| crystal | space group | system | lab value | method | remark | result |
|---|---|---|---|---|---|---|
| YNbO4 | P2/c | - | - | GGA-PBEsol | - | hole conductivity effective mass (directional harmonic mean) 1.711 m₀; modulus of rigidity (Hill average) 69.88 GPa; isotropic Young's modulus in the Voigt–Reuss–Hill (VRH) scheme 183.1 GPa; Poisson's ratio (Hill) 0.310; longitudinal wave velocity of the polycrystalline aggregate 6.697 km s⁻¹ |
| antifluorite Rb2S | Fm-3m | - | volume 37.31 Å³/atom (diffraction) | GGA-PBE | - | V/N 40 Å³ per atom |
| TaSnSe4 | P2/m | - | - | r²SCAN | - | near-Fermi-level density of states (DOS, window half-width ≈ 0.2 eV) 0.394 states/eV per atom |
| V2RuCoSi2 | Pmn2_1 | (100) surface plane, 3.7 Å slab | - | RPBE | doubtful: it includes the strain energy of another functional's geometry | specific surface energy 2.3 J/m² |
| Mg3Zn5Te8 | Pmm2 | Ag substituting for Zn (site 3 of 3), 1 in 10 | - | GGA-PBE | doubtful | total magnetization of the cell 0.284 Bohr magnetons; highest spin moment of any atom 0.054 Bohr magnetons |
| Ba2SrTi3O9 | P4mm | neutral O vacancy (site 6 of 6), 30-atom cell, from the pure elements | - | LAK | doubtful: it includes the strain energy of another functional's geometry | defect formation energy 6.1 eV |
| In5PAs4 | R3m | (11-20) surface plane, 6.4 Å slab | - | PET-MAD-S 1.6 (machine-learned potential) | - | specific surface energy 0.7 J/m² |
| argutite (germanium(IV) oxide) | - | nitrogen on the oxygen site (N(O)), site fraction 1/16 | - | LDA | - | total magnetization of the cell 1 Bohr magnetons; highest spin moment of any atom 0.534 Bohr magnetons |
| AuSn3 | P4/mmm | - | - | GGA-PBEsol | - | V/N 26 Å³ per atom |
| potassium chloropalladite (K2PdCl4) | P4/mmm | neutral chlorine-site vacancy (V(Cl)), 28-atom supercell, referenced to the pure elements | - | r²SCAN | - | defect formation energy 2.6 eV |
| CoFe | Pm-3m | - | volume 11.66 Å³/atom (diffraction) | GGA-PBEsol | - | V/N 11 Å³ per atom |
| TaNbSe8 | P422 | - | - | PET-MAD-S 1.6 (machine-learned potential) | - | ΔH_f -0.6 eV per atom |
| 3R-NbSe2 | R3m | sheet, 3 layers | - | PBE+D3(BJ) | - | cleaving energy 0.6 J/m² |
| GeSc2SeTe3 | Imm2 | (100) surface plane, 8.6 Å slab | - | GGA-PBE | - | electron affinity χ 4.2 eV |
| AlInGa2O6 | R3 | - | - | MACE-MPA-0 (machine-learned potential) | - | V/N 10 Å³ per atom |
| BiSb3Se6 | - | freestanding sheet | - | LDA | - | electron affinity χ 5.3 eV |
| Sc3Al2N5 | R-3m | neutral scandium-site vacancy (V(Sc)) (site 2 of 2), simulation box of 40 atoms | - | GGA-PBEsol | - | average outward displacement of the defect's nearest neighbors 0.080 Å; largest displacement of a host atom 0.096 Å |
| Ga3Al2P2As3 | Imm2 | (100) surface, 4.0 Å film | - | GGA-PBE | - | electron affinity χ 3.6 eV |
| WMo | Cmmm | (010) surface plane, 4.5 Å slab | - | GGA-PBE | doubtful | near-Fermi-level density of states (DOS, window half-width ≈ 0.2 eV) 1.199 states/eV per atom |
| ZnCdTe2 | P-4m2 | - | - | LDA | - | theoretical density 6.031 g/cm³; average distance from each atom to its closest neighbor 2.651 Å; Cd–neighbour distance averaged over the 4 closest atoms 2.759 Å; Zn–neighbour distance averaged over the 4 closest atoms 2.615 Å |
| hexagonal-diamond germanium | - | (10-11) surface plane, 10.7 Å layer with hydrogen surface passivation | - | r²SCAN | doubtful: it includes the strain energy of another functional's geometry | excess energy per unit surface area vs. the bulk and free H2 molecules 0.384 J/m² |
| NaMnP | P4/nmm | (100) surface, 7.5 Å film | - | GGA-PBE | - | average distance from each atom to its closest neighbor 2.504 Å; slab thickness between the outermost nuclei 6.143 Å; shortest nearest-neighbor distance 2.248 Å |
| TaMoS4 | C2/m | - | - | rev-vdW-DF2 | doubtful: it includes the strain energy of another functional's geometry | ΔH_f -1.1 eV per atom |
| Sb2SeTe2 | - | freestanding sheet | - | GGA-PBE | doubtful | electron affinity χ 4.3 eV |
| Ga2Al3As5 | Cm | - | - | GGA-PBEsol | doubtful: it relaxed to a cell whose proportions differ from the given one's by over 8% | hole conductivity effective mass (directional harmonic mean) 0.154 m₀ |
| In2GaAl2P5 | Cm | neutral antisite phosphorus on the indium sublattice (P(In)) (site 2 of 2), simulation box of 30 atoms | - | GGA-PBEsol | - | average outward displacement of the defect's nearest neighbors -0.089 Å; largest displacement of a host atom 0.223 Å |
| CuP2 | P21/c | (001) surface, 10.3 Å film | - | GGA-PBE | doubtful: it includes the strain energy of another functional's geometry | specific surface energy 1.1 J/m² |
| NiAsP | Pca2_1 | (010) surface plane, 5.6 Å slab | - | LDA | doubtful: it includes the strain energy of another functional's geometry | specific surface energy 1.0 J/m² |
| AgGaAsBr | Cc | - | - | GGA-PBEsol | - | V/N 26 Å³ per atom |
| C15 NbCr2 | Fd-3m | Ta substituting for Nb, 25% Ta | - | SCAN | doubtful | near-Fermi-level density of states (DOS, window half-width ≈ 0.4 eV) 0.913 states/eV per atom |
| IrPtGeSi | Pm | - | - | GGA-PBEsol | - | near-Fermi-level density of states (DOS, window half-width ≈ 0.4 eV) 0.194 states/eV per atom |
| TiMoN2 | P-6 | niobium on the molybdenum site (Nb(Mo)) (site 1 of 3), 11.1% Nb substitution | - | SCAN | - | near-Fermi-level density of states (DOS, window half-width ≈ 0.4 eV) 0.167 states/eV per atom |